We ran rSCAN on an ultrathin sheet of WSTe (remark: doubtful) and found that its EA is 3.97 eV.
We ran r²SCAN on RuRhAl2 in Fm-3m (on the lattice of RuCoAl2) and found that its bulk modulus is 291 GPa.
We ran PBEsol on monoclinic ZrCu2CaS4 in Pc, monoclinic (+3.6% biaxial strain in (100), no Poisson relaxation) and found that its avg. NN distance r_NN is 2.377 angstrom, its shortest bond length from Zr to its first coordination sphere is 2.534 angstrom and its maximum first-shell bond length around zirconium is 3.015 angstrom.
When hexagonal Ni6Si2Ge in P-6, hexagonal (under 10 GPa pressure) is calculated with PBE, the calculated bandgap is 0.00 eV.
We ran SCAN on monoclinic MgCaH4 in P2_1/m, monoclinic (-2.25% biaxial strain in (010), no Poisson relaxation) and found that its calculated bandgap is 2.68 eV.
We ran CHGNet 0.3.0 (machine-learned potential) on tetragonal TiAl2SrO6 in P4/mmm, tetragonal and found that its bulk modulus is 205 GPa.
When hexagonal CoNbB in P-62m, hexagonal is calculated with PBE, the ΔH_f is -0.54 eV per atom.
We ran PBE on Sr2CaMoO6 in Fm-3m and found that its lattice parameter along the a axis is 8.325 angstrom, its D_calc is 4.689 g/cm³, its avg. NN distance r_NN is 2.159 angstrom, its shortest bond length from O to its first coordination sphere is 1.922 angstrom and its maximum first-shell bond length around oxygen is 1.922 angstrom.
We ran r2SCAN+rVV10 on tetragonal Ni4PdCo2Fe in P-4m2, tetragonal (remark: doubtful: it includes the strain energy of another functional's geometry) and found that its ΔH_f is -0.02 eV per atom.
When monoclinic BiSbS3 in C2/m, monoclinic is calculated with LDA, the ΔH_f is -0.42 eV per atom.
When Ba2ZrTiO6 in P4/mmm (+1.6% uniaxial strain along [001]) is calculated with PET-OMAD-S (machine-learned potential), the energy difference ΔE with respect to the unstrained lattice is 2.637 meV/atom and the σ (uniaxial, tension positive) is 3.825 GPa.
When an ultrathin sheet of Cd2SSe is calculated with PBE0@PBE, the calculated minimum direct band gap is 3.327 eV.
We ran PBE on rhombohedral ZrHfCN in R3m, rhombohedral ((0001) biaxial strain, ε = -1.5%) and found that its average DOS within approximately ±0.2 eV of the Fermi level is 0.237 states/eV per atom and its average v_F is 8.615 10⁵ m/s.
We ran PW91 on In2CeAs2 in P-3m1 (on the lattice of Li2CeAs2) and found that its average DOS within approximately ±0.2 eV of the Fermi level is 1.010 states/eV per atom.
When monoclinic ZnCdMg2O4 in Pm, monoclinic (shear strain of +3.38% between the [001] and [010] directions) is calculated with r²SCAN, the avg. NN distance r_NN is 1.992 angstrom, the shortest bond length from Zn to its first coordination sphere is 1.941 angstrom and the maximum first-shell bond length around zinc is 1.992 angstrom.
We ran PBE on an ultrathin sheet of germanium selenide and found that its average in-plane Young's modulus of the sheet is 30.78 N/m.
We ran PBE on cubic Co2CuP2I2 in F-43m, cubic (at the lattice parameters of CuRh2P2I2) and found that its average DOS within approximately ±0.4 eV of the Fermi level is 0.541 states/eV per atom, its spin polarisation near the Fermi level is -39.04 % and its maximum local spin moment is 0.436 μB.
We ran PBEsol on hexagonal PdC6 in P6/mmm, hexagonal (remark: without LO-TO splitting) and found that its highest phonon wavenumber at q = 0 (without LO–TO splitting) is 1514 cm^-1.
When an ultrathin sheet of Sn4SSe7 is calculated with r²SCAN, the calculated bandgap is 1.05 eV.
When BaZn2Sn2 in P4/nmm (-1% biaxial strain in the (001) plane) is calculated with PBEsol (remark: doubtful), the average DOS within approximately ±0.2 eV of the Fermi level is 0.225 states/eV per atom.
We ran PET-OMat-S (machine-learned potential) on TaAsSi in P3212 and found that its ΔH_f is -0.22 eV per atom.
When orthorhombic PbAg2SiO4 in Pmmm, orthorhombic is calculated with r²SCAN, the average DOS within approximately ±0.2 eV of the Fermi level is 0.191 states/eV per atom.
When tetragonal MnPtFe6 in P4/mmm, tetragonal is calculated with PET-OMat-S (machine-learned potential) (remark: without LO-TO splitting), the highest phonon wavenumber at q = 0 (without LO–TO splitting) is 292 cm^-1.
We ran PBE+D3(BJ) on trigonal Pt4SSe4Te3 in P3m1, trigonal ((0001) biaxial strain, ε = +0.75%) and found that its energy difference ΔE with respect to the unstrained lattice is 1.315 meV/atom and its mean in-plane stress σ_∥ (positive = tensile) is 1.334 GPa.
As measured, unstrained MoB (I41/amd) has a volume of 10.23 Å³/atom (diffraction). We ran PET-MAD-S 1.6 (machine-learned potential) on tetragonal molybdenum monoboride in I4_1/amd, tetragonal (under uniaxial strain of +1% in the [110] direction) and found that its atomic volume is 10.4 Å^3/atom.
When fluorite calcium fluoride ((001) biaxial strain, ε = -1%) is calculated with WC, the softest optical mode frequency at q = 0 (negative if unstable) is 266.0 cm^-1.
When tetragonal lutetium nickel borocarbide in I4/mmm, tetragonal ((001) biaxial strain, ε = +3%) is calculated with PBEsol, the average DOS within approximately ±0.2 eV of the Fermi level is 0.437 states/eV per atom, the energy difference ΔE with respect to the unstrained lattice is 15.92 meV/atom and the mean in-plane stress σ_∥ (positive = tensile) is 7.757 GPa.
When orthorhombic Fe7Cr5Y in Imm2, orthorhombic is calculated with PBE, the ΔH_f is 0.02 eV per atom.
When Y3GaN4 in P3m1 is calculated with MS2 (remark: doubtful: it relaxed to a cell whose proportions differ from the given one's by over 8%), the atomic volume is 16.1 Å^3/atom.
When Sc2AlN3 in C2/m is calculated with PBE (remark: doubtful), the effective mass of electrons is 0.32 mₑ.
When monoclinic Sb4S3Te3 in C2/m, monoclinic ((001) biaxial strain, ε = +1%) is calculated with PBE+D3(BJ), the atomic volume is 28.6 Å^3/atom.
We ran PW91 on TiMoN2 in P3m1 and found that its net spin moment is 0.04 μ_B/atom.